At the DFT-PBEsol level, Bi$_2$Te$_3$ (space group Fdd2) (under biaxial strain of -2% in the (100) plane) shows a volume of 33.5 Å^3/atom. In experiments on unstrained Bi2Te3 (R-3m), the volume is 33.95 Å³/atom (diffraction).

At the DFT-PBEsol level, Hf4MoN4 (space group I4/m) shows a volume of 12.1 Å^3/atom.

According to rVV10, C5H9NO3S (space group P1) (at 4.5 GPa) has a volume of 7.8 Å^3/atom. Experimentally, C5H9NO3S (P1) at ambient pressure has a volume of 9.70 Å³/atom (298 K, diffraction).

At the PET-OMat-S+D3(BJ) (machine-learned potential) level, C18H12N4 (space group P-1) shows a volume of 10.6 Å^3/atom. As measured, it has a volume of 11.19 Å³/atom (295 K, diffraction).

According to DFT-r2SCAN, In$_5$Br$_4$I (space group C2/m) has a volume of 37.3 Å^3/atom.

At the DFT-PBEsol level, Al$_3$BAs$_3$Sb (space group Amm2) (-3% [001] uniaxial strain) shows a volume of 21.6 Å^3/atom.

According to MACE-MPA-0 (machine-learned potential), GeBi$_2$Te$_4$ (space group I-4m2) has a volume of 33.9 Å^3/atom. Experimentally, GeBi2Te4 (R-3m) has a volume of 29.61 Å³/atom (diffraction).

According to DFT-r2SCAN, Ca$_3$Au$_2$AgTl$_3$ (space group P-62m) has a volume of 24.6 Å^3/atom.

According to DFT-PBEsol, BaMnAl$_6$ (space group P4/mmm) has a volume of 20.2 Å^3/atom.

According to DFT-PBEsol, V$_4$W (space group I4/m) has a volume of 13.5 Å^3/atom.

At the PET-OMAD-S (machine-learned potential) level, Sb$_2$Ga$_2$PAs$_3$ (space group F-43m) shows a volume of 27.1 Å^3/atom.

At the PBEsol+D3(BJ) level, C$_7$H$_3$F$_2$N (space group P2$_1$/m) shows a volume of 11.3 Å^3/atom. Experimentally, it has a volume of 11.80 Å³/atom (172 K, diffraction).

According to PET-OMat-S (machine-learned potential), RhCo$_6$Pt (space group P-6m2) has a volume of 11.9 Å^3/atom.

At the DFT-PBEsol level, LaPb$_2$TaO$_6$ (space group I4/m) shows a volume of 15.1 Å^3/atom.

At the DFT-HSE06 level, tausonite (SrTiO$_3$) shows a volume of 11.8 Å^3/atom. In the lab, SrTiO3 (Pm-3m) shows a volume of 11.85 Å³/atom (diffraction).

At the Stillinger-Weber (force field) level, Cd2Zn3Se5 (space group I-4m2) (+2.4% biaxial strain in the (001) plane) shows a volume of 25.2 Å^3/atom.

At the r2SCAN+rVV10 level, TiHf$_2$S$_2$Se$_4$ (space group P3m1) (at p = 0.5 GPa) shows a volume of 22.9 Å^3/atom.

According to DFT-r2SCAN, BaSrAu$_2$S$_2$H$_2$ (space group P4mm) has a volume of 19.5 Å^3/atom.

At the SCAN level, CoAl$_2$ (space group I4/mmm) (remark: doubtful: a missing or small moment may come from starting with too little spin, or none) shows a volume of 12.5 Å^3/atom.

At the DFT-PBEsol level, Ta$_3$Ti$_2$W$_3$ (space group Immm) (-1.6% [001] uniaxial strain) shows a volume of 16.4 Å^3/atom.

At the PET-OMat-S (machine-learned potential) level, Fe2CoNi4 (space group Imm2) shows a volume of 11.1 Å^3/atom.

At the SevenNet-0+D3(BJ) (machine-learned potential) level, BeTe (space group P-3m1) (remark: doubtful: it relaxed to a cell whose proportions differ from the given one's by over 8%) shows a volume of 21.9 Å^3/atom.

According to DFT-PBEsol, Ru$_4$Rh$_3$Co (space group Pm) (under biaxial strain of +0.8% in the (001) plane) has a volume of 13.2 Å^3/atom.

According to DFT (LDA), C$_4$H$_8$N$_{10}$O$_8$ (space group P-1) (at p = 1.5 GPa) has a volume of 8.3 Å^3/atom. As measured, C4H8N10O8 (P-1) at ambient pressure has a volume of 9.79 Å³/atom (296 K, diffraction).